At the SevenNet-0 (machine-learned potential) level, Ti3NbCu3 (R3m) shows a Hill shear modulus of 14.58 GPa, a Hill-averaged Young's modulus of 42.00 GPa, a C11 of 127.7 GPa, a C12 of 98.32 GPa, a C13 of 104.7 GPa and a C33 of 217.1 GPa.

According to PET-MAD-S 1.6 (machine-learned potential), CuGa2Te4 (P-42m, #111) has a Hill shear modulus of 18.07 GPa, a Hill-averaged Young's modulus of 46.60 GPa, a C11 of 54.16 GPa, a C12 of 30.61 GPa, a C13 of 28.59 GPa and a C33 of 48.89 GPa.

According to PET-OMAD-S (machine-learned potential), Ga3Al3As4Sb2 (P3m1, #156) has a Hill shear modulus of 32.95 GPa, a Hill-averaged Young's modulus of 83.16 GPa, a C11 of 105.3 GPa, a C12 of 34.87 GPa, a C13 of 31.15 GPa and a C33 of 119.1 GPa.

According to PBEsol, AlAsS4 (I-4, #82) has a Hill shear modulus of 13.09 GPa, a Hill-averaged Young's modulus of 32.27 GPa, a C11 of 37.28 GPa, a C12 of 0.50 GPa and a C13 of 20.80 GPa.

At the MACE-MPA-0+D3(BJ) (machine-learned potential) level, Ge6H22N2O6P2 (P21/c) shows a Hill shear modulus of 7.28 GPa, a Hill-averaged Young's modulus of 19.02 GPa and a Poisson's ratio from the Hill-averaged bulk and shear moduli of 0.306.

At the PET-OMat-S+D3(BJ) (machine-learned potential) level, Al4AsSb3 (Pc) shows a Hill shear modulus of 30.70 GPa, a Hill-averaged Young's modulus of 78.29 GPa, a largest normal-mode wavenumber at the simulation cell's Brillouin-zone center of 354.8 cm⁻¹, an energy relative to the I-42m ordering of 3.785 meV/atom, a Poisson's ratio from the Hill-averaged bulk and shear moduli of 0.275 and an empirical Vickers hardness estimate of 4.635 GPa.

According to PET-OMat-S (machine-learned potential), Na2SnSeTe (P21/m, #11) has a Hill shear modulus of 7.20 GPa, a Hill-averaged Young's modulus of 18.18 GPa, a Poisson's ratio from the Hill-averaged bulk and shear moduli of 0.262, a polycrystalline longitudinal elastic wave velocity v_l of 2.474 km/s, a polycrystalline transverse sound velocity of 1.405 km/s and a θ_D from elastic constants of 143.8 K.

According to PET-OMat-S (machine-learned potential), RuPd2Au6 (Immm, #71) has a Hill shear modulus of 32.53 GPa, a Hill-averaged Young's modulus of 90.88 GPa, a Poisson's ratio from the Hill-averaged bulk and shear moduli of 0.397, a polycrystalline longitudinal elastic wave velocity v_l of 3.412 km/s, a polycrystalline transverse sound velocity of 1.412 km/s and a θ_D from elastic constants of 185.3 K.

At the MACE-MPA-0 (machine-learned potential) level, CaMg2Hf9P3 (P-3m1, #164) shows a Hill shear modulus of 44.89 GPa, a Hill-averaged Young's modulus of 117.9 GPa, a C11 of 160.3 GPa, a C12 of 66.14 GPa, a C13 of 87.75 GPa and a C33 of 143.1 GPa.

According to PET-OMat-S (machine-learned potential), Hf2Mn3Fe (R-3m, #166) has a Hill shear modulus of 51.08 GPa, a Hill-averaged Young's modulus of 137.4 GPa, a C11 of 191.0 GPa, a C12 of 112.0 GPa, a C13 of 120.2 GPa and a C33 of 263.9 GPa.

According to MACE-MPA-0 (machine-learned potential), CrW3C2N2 (P3m1, #156) has a Hill shear modulus of 176.8 GPa, a Hill-averaged Young's modulus of 463.4 GPa, a C11 of 628.6 GPa, a C12 of 277.6 GPa, a C13 of 269.6 GPa and a C33 of 787.2 GPa.

At the SevenNet-l3i5 (machine-learned potential) level, Al2HfVN4 (R3m, #160) shows a Hill shear modulus of 99.34 GPa, a Hill-averaged Young's modulus of 268.7 GPa, a C11 of 403.7 GPa, a C12 of 236.2 GPa, a C13 of 239.6 GPa and a C33 of 511.9 GPa.

In experiments on ZnSe (F-43m), the shear modulus is 28.9 GPa (polycrystal, ultrasonic pulse-echo overlap), the Young's modulus is 67.2 GPa (polycrystal, 298 K, chemical vapour deposited), the C11 is 89.5 GPa (zinc blende), the C12 is 49.8 GPa (cubic), the C44 is 44.1 GPa (298 K) and the Poisson's ratio is 0.28 (polycrystal, CVD). At the PET-MAD-S 1.6 (machine-learned potential) level, zinc blende ZnSe (F-43m, #216) shows a Hill shear modulus of 30.21 GPa, a Hill-averaged Young's modulus of 77.73 GPa, a C11 of 86.53 GPa, a C12 of 47.75 GPa, a C44 of 40.67 GPa and a Poisson's ratio from the Hill-averaged bulk and shear moduli of 0.286.

According to EAM (force field), Co2PtNi8 (C2/m) has a Hill shear modulus of 76.30 GPa, a Hill-averaged Young's modulus of 201.8 GPa, a Poisson's ratio from the Hill-averaged bulk and shear moduli of 0.323, a polycrystalline longitudinal elastic wave velocity v_l of 5.231 km/s, a polycrystalline transverse sound velocity of 2.678 km/s and a θ_D from elastic constants of 400.4 K.

At the MACE-MPA-0 (machine-learned potential) level, MnPtSn (F-43m, #216) (constrained to the UPtSn lattice) shows a Hill shear modulus of 26.66 GPa, a Hill-averaged Young's modulus of 63.64 GPa, a C11 of 62.02 GPa, a C12 of 20.91 GPa, a C44 of 31.73 GPa and a Poisson's ratio from the Hill-averaged bulk and shear moduli of 0.194.

At the PET-OMat-S (machine-learned potential) level, ZnSnHg4S2Se4 (Cm) shows a Hill shear modulus of 8.01 GPa, a Hill-averaged Young's modulus of 22.40 GPa, a Poisson's ratio from the Hill-averaged bulk and shear moduli of 0.399, a polycrystalline longitudinal elastic wave velocity v_l of 2.704 km/s, a polycrystalline transverse sound velocity of 1.109 km/s and a θ_D from elastic constants of 121.6 K.

According to PET-OMAD-S (machine-learned potential), PtPdTe3Se (P3m1, #156) has a Hill shear modulus of 27.15 GPa, a Hill-averaged Young's modulus of 71.83 GPa, a C11 of 132.9 GPa, a C12 of 47.38 GPa, a C13 of 50.97 GPa and a C33 of 71.50 GPa.

Experimentally, KTaO3 (Pm-3m) has a shear modulus of 124 GPa, a Young's modulus of 316 GPa, a C11 of 393.6 GPa, a C12 of 102.7 GPa (cubic perovskite, single crystal, Brillouin scattering) and a C44 of 109 GPa (at room temperature). According to WC, cubic KTO (initial space group P4mm) has a Hill shear modulus of 128.3 GPa, a Hill-averaged Young's modulus of 317.8 GPa, a C11 of 454.3 GPa, a C12 of 76.35 GPa and a C44 of 98.55 GPa.

According to SevenNet-0 (machine-learned potential), Nb8Al (C2/m, #12) has a Hill shear modulus of 8.30 GPa, a Hill-averaged Young's modulus of 24.48 GPa, a Poisson's ratio from the Hill-averaged bulk and shear moduli of 0.474, a polycrystalline longitudinal elastic wave velocity v_l of 4.651 km/s, a polycrystalline transverse sound velocity of 1.026 km/s and a θ_D from elastic constants of 133.1 K.

At the PET-OMat-S (machine-learned potential) level, Cs2CrClBr5 (I4mm) shows a Hill shear modulus of 3.02 GPa, a Hill-averaged Young's modulus of 8.04 GPa, a C11 of 10.80 GPa, a C12 of 6.17 GPa, a C13 of 6.71 GPa and a C33 of 10.75 GPa.

At the PET-OMat-S+D3(BJ) (machine-learned potential) level, ScSb3Se4Te2 (Cm) shows a Hill shear modulus of 18.57 GPa, a Hill-averaged Young's modulus of 47.39 GPa and a Poisson's ratio from the Hill-averaged bulk and shear moduli of 0.276.

According to PET-MAD-S 1.6 (machine-learned potential), In2LaPt (Cmcm, #63) has a Hill shear modulus of 34.41 GPa, a Hill-averaged Young's modulus of 90.14 GPa, a Poisson's ratio from the Hill-averaged bulk and shear moduli of 0.310, a polycrystalline longitudinal elastic wave velocity v_l of 3.550 km/s, a polycrystalline transverse sound velocity of 1.863 km/s and a θ_D from elastic constants of 216.3 K.

At the PET-OMAD-S (machine-learned potential) level, ordered Sr0.5Ca0.5CrO4 (I-4m2, #119) shows a Hill shear modulus of 24.87 GPa, a Hill-averaged Young's modulus of 66.50 GPa, a C11 of 125.3 GPa, a C12 of 20.23 GPa, a C13 of 40.08 GPa and a C33 of 175.0 GPa.

At the r2SCAN level, Sr2SnTe3 (P-3m1) (on the lattice of Ca2SnTe3) shows a Hill shear modulus of 27.37 GPa, a Hill-averaged Young's modulus of 70.58 GPa, a C11 of 89.69 GPa, a C12 of 28.79 GPa and a C13 of 47.03 GPa.